Calculated properties

compound	symmetry	case	theory	remark	result	lab value
MoCo4Al5	P4/mmm	-	WC	-	density of states N(E) averaged over approximately EF ± 0.2 eV 0.649 states/eV per atom	-
Co2Rh5Pt	I4/mmm	-	PBEsol	-	volume per atom 13.1 Å3/atom	-
Fe3NiO6	Cmmm	-1.5% uniaxial deformation along [001]	r2SCAN	-	lattice parameter a 7.283 Å; lattice parameter b 9.659 Å; length of lattice vector c 2.898 Å; mass density 5.250 g/cm3; average distance from each atom to its closest neighbor 1.859 Å; shortest bond length from Fe to its first coordination sphere 1.782 Å	-
HgI	Pm-3m	at 0.5 GPa	r2SCAN+D4	-	volume per atom 30.1 Å3/atom	HgI (I4/mmm) at ambient pressure: volume 35.39 Å³/atom (diffraction)
FeB2	P6/mmm	-	BLYP	doubtful: it relaxed to a cell whose proportions differ from the given one's by over 8%	density of states N(E) averaged over approximately EF ± 0.2 eV 1.004 states/eV per atom; average vF 2.048 10⁵ m/s; DOS spin polarization near EF -59.32 %; largest on-site spin moment 0.889 Bohr magnetons	-
CHfTa2	Cmmm	+3% uniaxial deformation along [100]	LDA	-	density of states N(E) averaged over approximately EF ± 0.2 eV 0.543 states/eV per atom; average vF 3.968 10⁵ m/s	-
Cd3Se4Sn	I4/mmm	-2% isotropic strain within the (001) plane	SOGGA11	-	volume per atom 22.9 Å3/atom	-
Cu3Ga2Ti5	P3m1	-	PBEsol	-	heat of formation -0.04 eV per atom	-
gamma titanium aluminide	-	-	BLYP	-	density of states N(E) averaged over approximately EF ± 0.2 eV 0.926 states/eV per atom; average vF 3.597 10⁵ m/s	-
Mg3Cd3SSe5	P3m1	-	HSE12s	-	calculated energy gap 2.15 eV	-
Ag3Fe2IrNi	Cm	-	PBEsol	-	density of states N(E) averaged over approximately EF ± 0.2 eV 0.847 states/eV per atom; DOS spin polarization near EF -43.56 %; largest on-site spin moment 2.834 Bohr magnetons	-
orthorhombic CsPbBr3	Pnma	-0.5% biaxial strain in the (010) plane	r2SCAN+rVV10	-	calculated energy gap 3.21 eV	-
Hf2SiZn3	Fmmm	-	PET-OMAD-S (machine-learned potential)	-	volume per atom 15.8 Å3/atom	-
Cd3CeLaPb3	P-4m2	+2.4% isotropic strain within the (100) plane	r2SCAN	-	length of lattice vector c 9.799 Å; mass density 9.243 g/cm3; average distance from each atom to its closest neighbor 3.342 Å; shortest bond length from Pb to its first coordination sphere 3.340 Å; maximum first-shell Pb–neighbour separation r_max 3.524 Å; out-of-plane strain normal to (100) -2.391 %	-
CaMg	Pm-3m	-	SevenNet-0 (machine-learned potential)	-	volume per atom 31.2 Å3/atom	-
Mn4CuC2As	P-6m2	-	PBEsol	-	net spin moment 0.98 μ_B/atom	-
NbSi4Ti	C2/m	-1.5% isotropic strain within the (001) plane	r2SCAN	-	maximum first-shell Ti–neighbour separation r_max 2.791 Å; out-of-plane strain normal to (001) 0.972 %	-
Cu6GeSi	Pmm2	-1% uniaxial deformation along [100]	r2SCAN	-	volume per atom 12.0 Å3/atom	-
tetracyanoethylene	P2_1/c	-	DD-RSH-CAM	-	calculated energy gap 4.49 eV	-
HNaTe	P4/nmm	-	BEEF-vdW	doubtful: it relaxed to a cell whose proportions differ from the given one's by over 8%	lowest zone-centre optic mode frequency (negative when imaginary) 44.27 cm⁻¹; energy at which optical absorption first reaches 10 per micrometre 3.956 eV; 589 nm reflectivity 13.04 %; n at 589 nm 2.130; extinction coefficient at 589 nm 0.004; n at 193 nm 1.477	-
MoSeTe	Cm	(100) plane strained biaxially by -1.5%, remaining dimensions unchanged	HSE06@PBE	-	calculated energy gap 1.18 eV	-
cobalt distannide	I4/mcm	+0.8% isotropic strain within the (100) plane	SevenNet-l3i5 (machine-learned potential)	-	volume per atom 18.7 Å3/atom	unstrained CoSn2 (I4/mcm): volume 18.42 Å³/atom (diffraction)
C10H10Cl2CdN6O2	P-1	pressure: 3 GPa	HSE06+D3(BJ)	-	calculated minimum vertical band gap 3.558 eV	-
Mg6Pb2SSe4Te3	Fmm2	-2% isotropic strain within the (001) plane	GLLB-SC	-	calculated energy gap 2.54 eV	-
alpha-cristobalite germanium dioxide	-	-2.4% uniaxial deformation along [110]	PBEsol	-	lattice parameter a 4.939 Å; length of lattice vector c 7.218 Å; mass density 3.949 g/cm3; average distance from each atom to its closest neighbor 1.754 Å; shortest bond length from O to its first coordination sphere 1.754 Å; maximum first-shell O–neighbour separation r_max 1.758 Å	unstrained GeO2 (phase not stated): density 4.228 g/cm³ (298 K); unstrained GeO2 (α-cristobalite type, P41212): a = 4.99, c = 7.06 Å
Ge3Hg4Sr	P4/mmm	-	PBEsol	-	bulk modulus K 56 GPa	-
H2O4U	Cmce	(100) plane strained biaxially by +3%, remaining dimensions unchanged	DSH	-	calculated minimum vertical band gap 6.203 eV	-
NiSi	Pmmn	+1.12% shear strain between [001] and [010]	r2SCAN	-	589 nm reflectivity 51.94 %; n at 589 nm 3.348; extinction coefficient at 589 nm 2.993; n at 193 nm 1.888; extinction coefficient at 193 nm 2.664	NiSi (Pnma): refractive index 2.599 (at 619.9 nm, polycrystalline film)
GaAl3As4	R3m	-	PBEsol	without LO-TO splitting	highest-frequency Γ mode without LO–TO splitting 376 cm⁻¹	-
CoIn8La2	P4/mmm	-	PBEsol	-	elastic stiffness constant C33 117.5 GPa; elastic stiffness constant C44 36.66 GPa; ν (Hill average) 0.260; polycrystalline longitudinal sound velocity 3.857 km s⁻¹; isotropic aggregate VS 2.198 km s⁻¹; elastic Debye temperature θD 252.4 K	-
AgAu2CuIn2	P3m1	-	PBEsol	-	volume per atom 17.5 Å3/atom	-
Ag3Nb4	P6/mmm	-	r2SCAN	-	volume per atom 17.7 Å3/atom	-